Within HSEsol, RbAuIBr$_{2}$ (P$\bar{1}$, triclinic) (remark: doubtful: it includes the strain energy of another functional's geometry) is found to have a mixing enthalpy with respect to C2/m RbAuI$_{3}$ and C2/m RbAuBr$_{3}$ of 0.693 meV per atom.
SnSi3Ge4 (Amm2) was studied in GGA-PBEsol, where its a-axis lattice constant equals 4.022 angstrom, its lattice parameter b equals 8.056 angstrom and its lattice parameter c equals 11.39 angstrom.
CdScInSe4 (P222) was studied in GGA-PBE, where its CBM effective mass equals 0.27 m_0.
Within GGA-PBE, Ni$_{6}$PSn$_{2}$ (P$\bar{6}$2m, hexagonal) is found to have an a-axis lattice constant of 6.513 angstrom, a lattice parameter c of 3.308 angstrom, a density ρ of 8.480 g/cm³, a mean nearest-neighbour (NN) spacing of 2.342 angstrom and an average distance from Sn to its 9 nearest neighbors of 2.634 angstrom.
Within B3LYP, Hg substituting for Mg (site 4 of 4) in MgS (P63mc) (1 in 24) is found to have a theoretical largest spacing between adjacent energy levels near the Fermi level of 4.229 eV and a theoretical gap between the highest occupied and lowest unoccupied levels of 4.229 eV.
Within GGA-PBE, a (010)-oriented film of WRuO$_{4}$ (t$_{film}$ ≈ 14 Å, surface ∥ parent {110}_tet, S replacing the outermost O) is found to have an electronic DOS in a window of about ±0.2 eV centered on the Fermi energy of 0.483 states/eV per atom.
An atomically thin sheet of PbZnTe$_{2}$ (P6$_{3}$mc, hexagonal) (layer count 3) was studied in HSE06, where its theoretical direct gap E$_{g}$,dir equals 1.423 eV.
Within LDA, a (11-20) film of HgIn (about 7 Å thick, with Ag for the outermost Hg) (remark: doubtful) is found to have an electronic DOS in a window of about ±0.2 eV centered on the Fermi energy of 0.363 states/eV per atom.
The neutral H interstitial in Si$_{3}$Ge$_{2}$Sn (P3m1, trigonal) (cell size N$_{atoms}$ = 24) was studied in GGA-PBEsol (remark: doubtful), where its net spin magnetisation per cell equals 0.209 Bohr magnetons and its maximum local spin moment equals 0.018 Bohr magnetons.
NiAs-type platinum monobismuthide(11$\bar{2}$0) (P6$_{3}$/mmc, hexagonal) (film 8.7 angstroms in thickness) was studied in GGA-PBEsol, where its mean nearest-neighbour (NN) spacing equals 2.742 angstrom, its distance between the top and bottom atomic planes of the slab equals 6.635 angstrom and its shortest interatomic distance equals 2.725 angstrom.
Within r²SCAN, eta2-AlCu(100) (film 6.0 angstroms in thickness) is found to have an electronic DOS in a window of about ±0.2 eV centered on the Fermi energy of 0.413 states/eV per atom.
Within rev-vdW-DF2, an atomically thin sheet of 1T-iron(II) chloride (1-layer) is found to have a mean nearest-neighbour (NN) spacing of 2.450 angstrom, a vertical height h between the lowest and highest atoms of 2.825 angstrom and an a-axis lattice constant of 3.467 angstrom.
When the (110) surface of CdTe (F-43m) is measured, the ionisation energy is 5.8 eV ((110) face). The (110) surface of zinc-blende CdTe (F-43m) (13.8 Å film) was studied in PW91, where its ionization potential equals 5.28 eV.
N substituting for O (site 3 of 6) in Hf3ZrO8 (Pmm2) (12.5% N) was studied in HSE06, where its theoretical gap between the highest occupied and lowest unoccupied levels equals 0.000 eV.
Within GGA-PBE, Zn₁₂SeSTe₁₀ (P1) is found to have a m$_{h}$* (harmonic average over directions) of 0.231 m_0.
A neutral Sn-site vacancy in stannite-type copper cadmium tin selenide (32-atom cell, chemical potentials of the pure elements) was studied in r²SCAN (remark: doubtful: it includes the strain energy of another functional's geometry), where its formation energy equals 2.92 eV.
Cu$_{4}$Mn$_{2}$SiGeS$_{8}$ (Pm, monoclinic) was studied in HSEsol (remark: doubtful: it includes the strain energy of another functional's geometry), where its mixing enthalpy with respect to Pmn21 Cu$_{2}$MnGeS$_{4}$ and Pmn21 Cu$_{2}$MnSiS$_{4}$ equals 0.548 meV per atom.
Within r2SCAN+SOC, YRu$_{2}$Si$_{2}$ (I4/mmm, tetragonal) is found to have an electronic DOS in a window of about ±0.4 eV centered on the Fermi energy of 0.441 states/eV per atom.
Within PET-OMAD-S (machine-learned potential), a sheet of InGaSTe is found to have a mean in-plane stiffness (2D Young's modulus) of 35.51 N/m.
Within LDA, CsInSe$_{3}$ (P2$_{1}$/c, monoclinic) (remark: doubtful: it includes the strain energy of another functional's geometry) is found to have a ΔH$_{f}$ of -0.70 eV per atom.
Within PBE+D3(BJ), a sheet of PbMnCl2I2 (P2/m) (2 layers) is found to have an ionization potential of 5.92 eV.
In2AlAsSb2 (Imm2) was studied in r2SCAN+D3(BJ) (remark: doubtful: it includes the strain energy of another functional's geometry), where its ΔH$_{f}$ equals -0.27 eV per atom.
Experiment gives C (graphene monolayer, P63/mmc) a work function of 4.4 eV (monolayer, UPS). An atomically thin sheet of carbon (C) (Fmmm, orthorhombic) (layer count 2) was studied in HSE06, where its electron work function equals 4.22 eV.
A neutral Al-site vacancy (site 1 of 3) in InAl$_{5}$ (C2/m, monoclinic) (cell size N$_{atoms}$ = 36) was studied in GGA-PBE, where its average outward breathing displacement of the defect's nearest neighbours equals -0.068 angstrom and its largest displacement of a host atom equals 0.572 angstrom.